Fe4Nb2Hf2Ge3Si4 (space group Cmm2)
functional: PBEsol+DMFT at 600 K with a fixed double counting, paramagnetic
paramagnetic DMFT band gap: 0.0 eV
correlation-induced mass enhancement calculated with DMFT: 2.70
γ per formula unit (DMFT): 128.7 mJ/(mol K²)
maximum DMFT instantaneous local moment √⟨m_z²⟩: 2.14 μ_B
DMFT long-time local moment along one axis in the paramagnetic state, maximum over sites: 1.40 μ_B

Lu2ZnO4 (space group Imm2)
functional: DFT (r2SCAN)
theoretical lowest direct bandgap: 3.42 eV

TiIn2F6 (space group P-3m1)
functional: r²SCAN+U
density: 4.48 g/cm^3
formation energy with respect to competing phases: 41 meV/atom

Al2O3 (space group Amm2)
functional: DFT (r2SCAN)
incompressibility: 159 GPa
expt.: Al2O3 (corundum, R-3c): bulk modulus 251 GPa

CrSBr (space group P-3m1)
functional: r²SCAN+rVV10
incompressibility: 35 GPa
expt.: CrSBr (Pmmn): bulk modulus 17.1 GPa (with a fitted pressure derivative of 12.6, at room temperature, by x-ray diffraction under pressure, on a powder)

Al2SbAs (space group R3m)
functional: r²SCAN+rVV10
shear modulus μ: 37 GPa
modulus of elasticity in tension: 94 GPa

Ti8Mg6N7 (space group P-3m1)
functional: DFT (r2SCAN)
density: 3.77 g/cm^3
formation energy with respect to competing phases: 41 meV/atom
cohesive energy: 5.17 eV per atom
density of states at the Fermi energy: 0.42 per eV per atom

SnNi3N (space group Pm-3m), double counting: fixed, bands: r2scan, kelvin: 600
functional: r²SCAN+DMFT at 600 K with a fixed double counting, paramagnetic
paramagnetic DMFT band gap: 0.0 eV
correlation-induced mass enhancement calculated with DMFT: 1.29
γ per formula unit (DMFT): 11.4 mJ/(mol K²)
DMFT long-time local moment along one axis in the paramagnetic state, maximum over sites: 0.07 μ_B
maximum DMFT instantaneous local moment √⟨m_z²⟩: 1.01 μ_B

IrFeV2 (space group Pmmm)
functional: DFT (r2SCAN)
theoretical bandgap energy: 0.00 eV

Fe11O16 (space group Cm)
functional: r²SCAN+U
volume per atom: 11.2 Å^3/atom

CuGeO3 (space group Pbcm)
functional: r²SCAN+U
density: 5.08 g/cm^3
expt.: CuGeO3 (Pmma): density 5.11 g/cm³

Fe8Cu3GeO16 (space group P-4m2)
functional: r²SCAN+U
formation enthalpy: -1.46 eV per atom